First-principles data

Compound & Symmetry & experimental value & Functional & Remark & Result \\
\hline
Bi4 Mg4 Pd5 & R3m & - & r2SCAN & - & perceptual lightness L* 68; a* -1; CIE b* -12; colour coordinate C* (CIELAB) 12 \\
GdRuSi & P4/nmm & - & r2SCAN & - & absolute value of the nuclear quadrupole coupling constant of ruthenium 84.7 MHz; highest Ru NQR frequency 25.4 MHz; electric field gradient (EFG) V_zz at silicon nuclei 0.23 ×10²¹ V/m²; asymmetry parameter η of the Si EFG tensor 0.00 \\
Ag1 La1 Mg1 Zn1 & F-43m & - & r2SCAN & metallic, and in good metals electrons carry most of the heat & bulk modulus divided by modulus of rigidity 2.87; v_l 3.75 km/s; transverse sound velocity 1.83 km/s; Debye-averaged speed of sound 2.05 km/s; Debye temperature 216 K; κ_ph,min 0.51 W/mK \\
RbSb3Se5 & Pnma & - & r2SCAN+rVV10 & - & theoretical smallest valence-to-conduction band separation at the same k-point 0.93 eV; theoretical E_g^SOC 0.84 eV \\
Sr4PbCl10 & I4/m & - & r2SCAN+rVV10 & - & theoretical smallest valence-to-conduction band separation at the same k-point 5.17 eV; theoretical E_g^SOC 4.09 eV \\
Ba2Zn4AlGe3 & P-4m2 & - & r2SCAN & metallic, and in good metals electrons carry most of the heat & bulk modulus divided by modulus of rigidity 1.73; v_l 4.20 km/s; transverse sound velocity 2.40 km/s; Debye-averaged speed of sound 2.67 km/s; Debye temperature 285 K; κ_ph,min 0.65 W/mK \\
Ca1 La4 Zn5 & P4/mmm & - & r2SCAN & - & elastic stiffness constant C11 68.4 GPa; elastic stiffness constant C12 36.2 GPa; elastic stiffness constant C13 32.8 GPa; elastic stiffness constant C33 70.7 GPa; elastic stiffness constant C44 32.7 GPa; elastic stiffness constant C66 37.7 GPa \\
Ni3 Rh2 Y1 & Cmmm & - & r2SCAN & - & plasma energy 4.48 eV; Fermi-surface rms average of v_F 3.39 ×10⁵ m/s; bulk resistivity × electron mean free path 9.28 ×10⁻¹⁶ Ω m²; lowest plasma frequency ω_p 4.15 eV; max. plasma freq. 4.66 eV; product of resistivity and electron mean free path along the most favourable axis 7.95 ×10⁻¹⁶ Ω m² \\
Au1 Ge2 Mg1 Sr1 & I-4m2 & - & r2SCAN & - & absolute value of the nuclear quadrupole coupling constant of magnesium 4.20 MHz; highest Mg NQR frequency 1.26 MHz; electric field gradient (EFG) V_zz at germanium nuclei -10.3 ×10²¹ V/m²; asymmetry parameter η of the Ge EFG tensor 0.18; absolute value of the nuclear quadrupole coupling constant of germanium 48.6 MHz; highest Ge NQR frequency 8.08 MHz \\
SrErF5 & C2/c & - & HSE06 & 4f levels left out & theoretical bandgap energy 9.55 eV \\
Zr2As3Se & P4mm & - & r2SCAN & - & elastic stiffness constant C11 187 GPa; elastic stiffness constant C12 94.4 GPa; elastic stiffness constant C13 66.5 GPa; elastic stiffness constant C33 220 GPa; elastic stiffness constant C44 61.9 GPa; elastic stiffness constant C66 81.8 GPa \\
CaCo2As2 & I4/mmm & - & r2SCAN & - & absolute value of the nuclear quadrupole coupling constant of cobalt 25.2 MHz; highest Co NQR frequency 5.39 MHz; electric field gradient (EFG) V_zz at arsenic nuclei 13.4 ×10²¹ V/m²; asymmetry parameter η of the As EFG tensor 0.00; absolute value of the nuclear quadrupole coupling constant of arsenic 101 MHz; highest As NQR frequency 50.6 MHz \\
delafossite KCeS2 & - & ordered moment 0.32 μB (delafossite, rhombohedral, for Ce, 0.072 K, neutron powder diffraction) & r2SCAN+rVV10 & - & local magnetic moment on Ce 0.99 μ_B \\
Ba1 Ca2 O4 Zn1 & Cmcm & - & r2SCAN & - & absolute value of the nuclear quadrupole coupling constant of calcium 1.23 MHz; highest Ca NQR frequency 0.264 MHz; electric field gradient (EFG) V_zz at zinc nuclei -3.11 ×10²¹ V/m²; asymmetry parameter η of the Zn EFG tensor 0.24; absolute value of the nuclear quadrupole coupling constant of zinc 9.18 MHz; highest Zn NQR frequency 2.72 MHz \\
Ca1 Cu2 P2 & I4/mmm & - & r2SCAN & - & abs. cross section per particle volume (small sphere in water, 400–700 nm) 9.8 μm²/μm³; abs. cross section per particle volume (small sphere in water, 700–1350 nm) 3.2 μm²/μm³ \\
Al1 I6 Sb1 & C2/m & - & r2SCAN & - & r2SCAN band gap without spin-orbit coupling 2.24 eV \\